Calculated properties

At the HSE level, bismuth telluride iodide (P63mc) shows a calculated smallest direct gap of 1.76 eV. Experiment gives BiTeI (P-3m1) a band gap of 0.38 eV.
According to r²SCAN+U, KMgNiF6 (P42/mmc) has a magnetic moment per atom of 0.00 μB per atom.
According to r²SCAN, LaNi3 (R-3m) has an atomic volume of 15.0 Å3/atom. When LaNi3 (R-3m) is measured, the volume is 15.56 Å³/atom (diffraction).
According to HSE, Cs2GaAlH4 (Amm2) has a calculated smallest direct gap of 1.51 eV.
At the r²SCAN level, U2Os2C (Pmmm) shows a magnetic moment per atom of 0.00 μB per atom.
According to HSE, NaCdVO4 (Cmcm) has a calculated smallest direct gap of 4.70 eV.
According to r²SCAN+U, K5Ti3O8 (P-1) has an atomic volume of 21.4 Å3/atom.
At the r²SCAN+rVV10 level, Tl6SnI10 (R3) shows an atomic volume of 38.7 Å3/atom.